Compound, Symmetry, System, experimental value, Theory, Result
Tl2CdSnSe4, I-42m, -, "a = 8.049, c = 6.857 Å (polycrystal, powder X-ray diffraction)", MS2, lattice constant a 8.068 Å; lattice constant c 6.878 Å
AlCl3, C2/m, -, "formation enthalpy -704.3 kJ/mol (298.15 K, evaluated thermochemical table)", r2SCANh, energy of formation -1.80 eV per atom
schreibersite (triiron phosphide), -, -, "ordered moment 2.12 μB (Fe3P type, for Fe, Fe(I) site, neutron diffraction)", r2SCANh, spin moment of Fe 2.96 μB
ETO, "Pm3̄m, No. 221", structure relaxed at the r²SCAN level, -, HISS, calculated least direct gap 1.15 eV
α-tellurium dioxide, -, structure relaxed at the r²SCAN level, "smallest direct gap 3.79 eV (alpha-TeO2 (paratellurite), powder, diffuse reflectance spectroscopy)", G0W0@r2SCAN, calculated least direct gap 4.68 eV
Cr3Si, Pm-3n, -, -, vdW-DF2, bulk modulus 219 GPa
MgZn2-type ScOs₂, -, -, -, PBEsol, energy of formation -0.36 eV per atom
Ba2 In1 Sm1 Te5, "Cmc2₁, No. 36", -, "a = 4.535, b = 20.151, c = 14.086 Å (153 K, diffraction, on the paper's own axes)", AM05, lattice constant a 4.548 Å; lattice constant b 20.332 Å; lattice constant c 14.025 Å